* tetragonal TaNb2WRu2 in P4mm, no. 99, biaxial ε_∥ = +0.75%, (110) plane: TPSS average DOS within approximately ±0.2 eV of the Fermi level 0.844 states/eV per atom
* CoBC in P-6m2, at 6 GPa: GGA-PBE average DOS within approximately ±0.2 eV of the Fermi level 0.974 states/eV per atom, average band velocity magnitude at E_F 2.011 10⁵ m/s, DOS spin polarization near E_F -85.53 %, maximum spin magnetic moment on a single atom 1.530 Bohr magnetons
* hexagonal Ta2NbC3 in P-6, no. 174, at the lattice parameters of Ta2NbN3: GGA-PBEsol average DOS within approximately ±0.2 eV of the Fermi level 0.694 states/eV per atom
* MnP-type FeP in Pnma, no. 62: GGA-PBEsol (remark: doubtful) average DOS within approximately ±0.2 eV of the Fermi level 0.249 states/eV per atom
* γ-TiH in P42/mmc, no. 131, biaxial ε_∥ = -1.5%, (001) plane: GGA-PBEsol average DOS within approximately ±0.2 eV of the Fermi level 0.575 states/eV per atom, average band velocity magnitude at E_F 2.556 10⁵ m/s, energy relative to the unstrained structure 2.889 meV per atom, average in-plane stress (tensile positive) -3.188 GPa
* WNi in P4/mmm: DFT-LDA average DOS within approximately ±0.2 eV of the Fermi level 0.877 states/eV per atom, average band velocity magnitude at E_F 4.393 10⁵ m/s
* bcc Ni: GGA-PBE average DOS within approximately ±0.2 eV of the Fermi level 1.661 states/eV per atom, average band velocity magnitude at E_F 2.668 10⁵ m/s, DOS spin polarization near E_F -64.67 %, maximum spin magnetic moment on a single atom 0.541 Bohr magnetons, E − E_fcc 94.79 meV per atom [measured: Ni (Fm-3m): ordered moment = 0.62 μB (for Ni, neutron scattering)]
* orthorhombic PdCoSi2 in Pmc21, no. 26: PW91 average DOS within approximately ±0.2 eV of the Fermi level 0.294 states/eV per atom
* NbSe2, 2D form, in-plane ε_xx = ε_yy = +3.6%: GFN1-xTB (tight binding) average DOS within approximately ±0.2 eV of the Fermi level 1.631 states/eV per atom, energy relative to the unstrained structure 14.87 meV per atom, average in-plane stress σ_2D (+ tensile, − compressive) 1.977 N/m
* 211 MAX phase Zr2CAl, at the lattice parameters of Zr2CSn: SCAN average DOS within approximately ±0.2 eV of the Fermi level 0.305 states/eV per atom
* rhombohedral PbIrAs2 in R3m, no. 160, P = 4 GPa: BLYP average DOS within approximately ±0.2 eV of the Fermi level 0.574 states/eV per atom, average band velocity magnitude at E_F 4.850 10⁵ m/s
* monoclinic CoNi3Si4 in Pm, no. 6: r²SCAN average DOS within approximately ±0.2 eV of the Fermi level 0.259 states/eV per atom
* tetragonal Ba2PbSnO6 in P4/mmm, no. 123, biaxial ε_∥ = -1.5%, (001) plane: GGA-PBEsol average DOS within approximately ±0.2 eV of the Fermi level 0.031 states/eV per atom, energy relative to the unstrained structure 6.569 meV per atom, average in-plane stress (tensile positive) -4.606 GPa
* CaF2-type CoSi2: WC average DOS within approximately ±0.2 eV of the Fermi level 0.339 states/eV per atom, average band velocity magnitude at E_F 7.553 10⁵ m/s
* tetragonal HfTi2N3 in I4/mmm, no. 139, biaxial ε_∥ = -1.2%, (100) plane: GGA-PBE average DOS within approximately ±0.2 eV of the Fermi level 0.373 states/eV per atom, energy relative to the unstrained structure 5.206 meV per atom, average in-plane stress (tensile positive) -6.694 GPa
* hexagonal TaP in P-6m2, no. 187: PW91 average DOS within approximately ±0.2 eV of the Fermi level 0.145 states/eV per atom
* Cs2CuF6 in Fm-3m, -4.5% biaxial strain in the (001) plane, other dimensions held: PW91 average DOS within approximately ±0.2 eV of the Fermi level 0.565 states/eV per atom, DOS spin polarization near E_F 99.80 %, maximum spin magnetic moment on a single atom 0.447 Bohr magnetons, energy relative to the unstrained structure 10.84 meV per atom, average in-plane stress (tensile positive) -2.287 GPa
* Ti2S3Te in P3m1: PBE+D3(BJ) average DOS within approximately ±0.2 eV of the Fermi level 0.646 states/eV per atom
* tetragonal Ta3Mo3N4 in P4mm, no. 99: GGA-PBE (remark: doubtful) average DOS within approximately ±0.2 eV of the Fermi level 0.315 states/eV per atom
* orthorhombic AuGa in Pnma, no. 62: GGA-PBEsol average DOS within approximately ±0.2 eV of the Fermi level 0.227 states/eV per atom, temperature of fusion (T_fus) 637.4 K [measured: melting point = 461.3 °C, or 734.5 K (MnP type, congruent)]
* Mo2GaC MAX phase in P63/mmc: GGA-PBEsol average DOS within approximately ±0.2 eV of the Fermi level 0.565 states/eV per atom
* rhombohedral TaNbMo3 in R3m, no. 160, +2.4% [1-100] uniaxial strain: r²SCAN average DOS within approximately ±0.2 eV of the Fermi level 0.489 states/eV per atom, energy relative to the unstrained structure 6.508 meV per atom, stress along the uniaxial loading direction (positive for tension) 5.271 GPa
* monoclinic Co2Ag3Cu in P2/m, no. 10, applied [100]–[010] shear of +0.75%: GGA-PBEsol average DOS within approximately ±0.2 eV of the Fermi level 0.919 states/eV per atom, DOS spin polarization near E_F -67.21 %, maximum spin magnetic moment on a single atom 1.720 Bohr magnetons, energy relative to the unstrained structure 0.134 meV per atom, τ_shear 0.415 GPa
* hexagonal Ti4SiPd in P-6m2, no. 187: WC average DOS within approximately ±0.2 eV of the Fermi level 0.936 states/eV per atom